At the DFT-PBEsol level, RuFeS₄ (space group P2/m) (under +1.5% of biaxial strain in the (010) plane (on the ordered crystal's own axes)) shows a unit-cell parameter a of 4.523 angstrom, a b of 3.421 angstrom and a c of 5.560 angstrom.
According to DFT-PBE, the (010) face of HfZrO₄ (hafnium zirconate) (space group P2₁/m) (7.2 Å film) has an E_vac − E_CBM of 2.35 eV.
At the EAM (force field) level, D019 MoCo₃ (space group P6₃/mmc) shows a volume of 12.2 Å3/atom. Experiment gives it a volume of 11.69 Å³/atom (diffraction).
At the PBE+U level, Nb-site Ti (site 1 of 2) in NaLiNb₂O₆ (space group R3) (25% Ti) shows a calculated widest band gap in the vicinity of the Fermi level of 2.927 eV and a calculated gap between the highest occupied and lowest unoccupied levels of 0.000 eV.